Computed values

## ScCu2InO4 [P2/m], -0.5% biaxial strain in the (001) plane
revPBE results
volume: 14.0 Å³/atom

## 211 MAX phase Ti2AlC
GGA-PBEsol results
volume: 13.7 Å³/atom

## YSc2N3 [P-3m1]
LDA results
volume: 11.9 Å³/atom

## tetragonal BaTiO3 [P4mm], -0.5% uniaxial strain along [100]
MACE-MPA-0 (machine-learned potential) results
volume: 13.4 Å³/atom
experiment: unstrained BaTiO3 (P4mm): volume 12.81 Å³/atom (298 K, diffraction)